formula & space group & case & functional & volume [Å³ per atom] & measured \\
\hline
LaGdTa$_2$O$_8$ & P$\bar{1}$ & 2 + 2 superlattice & MACE-MPA-0 (machine-learned potential) & 13.6 & - \\
NaLiPbGeCl$_6$ & R3 & - & PET-OMat-S (machine-learned potential) & 28.6 & - \\
ZrTiPt2Ni2Cd2 & P-4m2 & 1 + 1 superlattice & MACE-MPA-0 (machine-learned potential) & 16.2 & - \\
VAg$_2$ & C2/m & - & r²SCAN & 16.5 & - \\
NdSF & P4/nmm & - & GGA-PBEsol & 17.2 & volume = 17.76 Å³/atom (diffraction) \\
CdZn$_5$Se$_3$S$_3$ & R3 & 1 + 1 superlattice & PET-OMAD-S (machine-learned potential) & 21.6 & - \\
BaSrFeRuO$_6$ & R$\bar{3}$m & 2 + 2 superlattice & PBEsol+U & 12.3 & - \\
Ca$_2$MoWO$_8$ & I$\bar{4}$ & 1 + 1 superlattice & HSE & 13.2 & - \\
Hf3Ti3Au2 & Pmma & 2 + 2 superlattice & r²SCAN & 18.9 & - \\
Fe$_3$Pd$_4$Ni & I4/mmm & - & EAM (force field) & 13.3 & - \\
Sn$_3$Te & P4/mmm & - & r²SCAN & 30.0 & - \\
Ba$_2$SrBi$_2$ & P$\bar{3}$m1 & - & r²SCAN & 45.0 & - \\